{"compound": "wolframite-type magnesium molybdate", "system": "Te_{Mo}, 1 in 4", "method": "r2SCAN+D3(BJ)", "calculated widest gap near the Fermi level [eV]": 2.918, "calculated gap between filled and empty levels [eV]": 2.918, "measured": "MgMoO4 (C2/m): optical gap 4.97 eV (the energy at which the edge's Urbach tails converge, from 100 to 500 K, by optical absorption, on a single crystal)"}
{"compound": "LiScAs2O7", "space_group": "C2", "method": "HSE06", "calculated widest gap near the Fermi level [eV]": 5.976, "calculated gap between filled and empty levels [eV]": 5.976}
{"compound": "1T-hafnium diselenide", "method": "HSE06", "calculated widest gap near the Fermi level [eV]": 1.195, "calculated gap between filled and empty levels [eV]": 1.195, "measured": "band gap 1.13 eV (1T octahedral layered)"}
{"compound": "zircon-type lanthanum vanadate", "system": "Sb_{V}, 1 in 6", "method": "r2SCAN", "calculated widest gap near the Fermi level [eV]": 3.577, "calculated gap between filled and empty levels [eV]": 3.577, "measured": "undoped LaVO4 (monoclinic monazite, P21/c): band gap 3.4 eV (powder, 300 K, diffuse reflectance)"}
{"compound": "indium titanate (In2TiO5)", "space_group": "Cmcm", "system": "Ti_{i}^×, 32-atom cell", "method": "r2SCAN+D3(BJ)-ATM", "calculated widest gap near the Fermi level [eV]": 1.603, "calculated gap between filled and empty levels [eV]": 0.261}
{"compound": "SSeSn", "system": "As_{S} in a sheet, 1 in 12", "method": "HSE06", "calculated widest gap near the Fermi level [eV]": 0.972, "calculated gap between filled and empty levels [eV]": 0.972, "net spin moment of the cell [μB]": 1, "largest spin moment on one atom [μB]": 0.431}
{"compound": "K2PbSSe", "space_group": "P-1", "system": "Te_{Se}, 1 in 6", "method": "HSE06", "calculated widest gap near the Fermi level [eV]": 1.695, "calculated gap between filled and empty levels [eV]": 1.695}
{"compound": "B4PAsSb2", "space_group": "I-42m", "system": "neutral As-on-P antisite, 40-atom cell", "method": "HSE06", "calculated widest gap near the Fermi level [eV]": 1.328, "calculated gap between filled and empty levels [eV]": 1.328}